- alpha-Sr(110) surface: r²SCAN surface energy 0.44 J/m²
- NaMgH₃ in Fd-3m: HSE computed band gap 2.48 eV
- NdThAl4 in P6/mmm, interstitial H: r²SCAN (remark: 4f moments left out) binding energy of one added H atom 0.44 eV, volume that one added H atom takes up -0.2 Å³, change of the cell's net moment with one H atom added 0.00 μB
- tetragonal KSbF₆ in P4₂/mcm: HSE computed band gap 7.72 eV
- proustite (Ag₃AsS₃): r2SCAN+rVV10 magnetic moment 0.00 μB per atom
- LaTeCl in Pnma: r²SCAN density 5.82 g/cm³, cohesive energy 4.82 eV/atom
- TlGeI3 in Pnma: r2SCAN+rVV10 formation energy -0.48 eV per atom
- double perovskite Pb₂MgTeO₆ in R-3: r2SCAN+rVV10 density 8.71 g/cm³, energy above competing phases -15 meV/atom, cohesive energy 4.45 eV/atom
- Ca₂Si₃ in Cmcm: r²SCAN volume 21.6 Å³ per atom
- 10-micron-thick 4H-SiC at a doping level of 1e16/cm³: Quantum ESPRESSO (PBE) breakdown voltage 1040 V, holes' ionisation threshold 3.22 eV
- BaAs₄O₇ in P6/mmm: optB86b-vdW density 4.75 g/cm³, energy above competing phases 295 meV/atom
- Ge: germanium with 2 O and 1 Si added, structure 5998ce: our DFT code (PBEsol) energy from the start -1.60 eV
- La₂Pt₂Cd(201) surface in P4/mbm: GGA-PBE surface energy 0.80 J/m²
- RbPrSe₂ in R-3m: HSE (remark: 4f levels left out) computed band gap 2.63 eV
- Ac2NiCu in Fm-3m: r²SCAN magnetic moment 0.00 μB per atom
- Pt/Ru(0001) at −1% strain, 160 °C, 10000 Pa: VASP (RPBE) lowest exchange energy with the second layer 0.53 eV, barrier of O + H 0.96 eV, barrier of OH + H 0.57 eV, log10 of the cleaning time in seconds -0.98
- half-Heusler MgPtSb(110) surface: r2SCAN+rVV10 work function 4.47 eV
- α-CsCl in Pm-3m: DD-RSH-CAM with spin-orbit coupling computed band gap 8.56 eV; vs expt.: band gap = 8.3 eV
- YPS₄ in P-1: HSE computed band gap 3.05 eV
- AlSb, doped with 10^18.5 cm⁻³ Ge, grown at 900 °C with anion share 0: HSE (33% exact exchange) with PBEsol spin-orbit shift acceptor level 0.0319 eV
- NiAs-type NiBi(21-30) surface: PET-MAD, on a structure that it relaxed and DFT didn't adsorption energy of H by a learned potential, which relaxed the structure -0.55 eV, adsorption energy of CH3 by a learned potential, which relaxed the structure 0.34 eV, adsorption energy of H less that of CH3 by a learned potential, which relaxed the structure -0.90 eV
- KLiTe in P4/nmm, vacant Li site (VLi): r2SCAN+rVV10, against HSE06's band edges defect's donor level, below the conduction-band bottom 3.36 eV, defect's acceptor level, above the valence-band top 0.71 eV, defect's deepest level, from the nearer band edge 0.71 eV
- MoAl₃ in Immm: r²SCAN volume 15.0 Å³ per atom; vs expt.: MoAl3 (Cm): volume = 15.11 Å³/atom (diffraction)
- crystal of CuI grown at anion share 1 and a temperature of 280 °C, with lithium doping of 10^15 per cm³: VASP (PBEsol with hybrid band edges) log10 of the holes per cm³ 19.28, log10 of the compensating charge per cm³ 17.17, log10 of the solubility per cm³ 21.33, supersaturation -0.695 eV